Ca3Al2As4 (C2/c), -1.2% biaxial strain in the (010) plane by DFT-PBEsol => volume 23.2 Å³/atom
HfVW (P3m1) by TM => volume 16.6 Å³/atom
In3 P1 Te4 Zn1 (P1) by DFT-r2SCAN => volume 32.2 Å³/atom
Au3 In1 (P4/mmm) by r2SCAN+SOC => volume 18.8 Å³/atom; vs lab value: Au3 In1 (Pmmn): volume 17.98 Å³/atom (diffraction)
Mg1 Y5 (P-6m2) by PET-OMAD-S (machine-learned potential) => volume 30.2 Å³/atom
Cl6 Mg1 V2 (C2/m) by optPBE-vdW (remark: not the ground state) => volume 22.3 Å³/atom
Fe1 Ni2 Ru1 Y4 (I4/mmm) by DFT-PBEsol => volume 18.4 Å³/atom
LiNbO3-type ZnTiO3 (R3c), -3% biaxial strain in the (0001) plane by DFT-PBEsol => volume 9.9 Å³/atom
Ir2 Pt1 Ti3 (P4/mmm), -2.4% biaxial strain in the (001) plane by DFT (LDA) => volume 14.1 Å³/atom
Cd1 Cs1 Se3 Y1 (Cmcm) by DFT-HSE06 => volume 32.4 Å³/atom; vs lab value: volume 30.91 Å³/atom (153 K, diffraction)
Ag2 Ba1 Si2 (I4/mmm), +1% biaxial strain in the (110) plane by DFT-HSE06 => volume 22.1 Å³/atom
Mo1 N1 (Pnma) by r2SCAN+SOC => volume 10.1 Å³/atom; vs lab value: Mo1 N1 (P63mc): volume 10.01 Å³/atom (diffraction)
Au1 Ba2 P1 (Fm-3m) by DFT-PBEsol => volume 29.2 Å³/atom
Si2GeSn (Fmm2), +1.5% uniaxial strain along [001] by PET-OMat-S (machine-learned potential) => volume 26.3 Å³/atom
S2 Se4 V2 W1 (Cm) by r2SCAN+D3(BJ) => volume 19.3 Å³/atom
ordered HgSe0.6Te0.4 (Imm2) by SevenNet-0+D3(BJ) (machine-learned potential) => volume 31.8 Å³/atom
Ag2 Cu6 Ir1 Pt1 (Pm) by DFT-r2SCAN => volume 13.5 Å³/atom
Al1 Lu1 O3 (P21/m) by DFT-PBEsol => volume 12.6 Å³/atom
Co1 Ge1 Ti1 (P-62m), +3.6% biaxial strain in the (0001) plane by DFT-r2SCAN (remark: doubtful) => volume 13.8 Å³/atom
Nb1 O8 P2 Sr1 (C2/m) by SevenNet-0 (machine-learned potential) => volume 14.1 Å³/atom
Br6 Rb1 Sc1 Zn1 (P312) by DFT-PBEsol => volume 33.7 Å³/atom
tellurobismuthite (Bi2Te3), +1.5% uniaxial strain along [11-20] by r2SCAN+D3(BJ) => volume 35.1 Å³/atom; vs lab value: unstrained Bi2Te3 (R-3m): volume 33.87 Å³/atom (diffraction)
Ba2PbV6O18 (C222) by DFT-HSE06 => volume 15.5 Å³/atom
W3Mo2Ru (P4/mmm) by optB88-vdW => volume 15.7 Å³/atom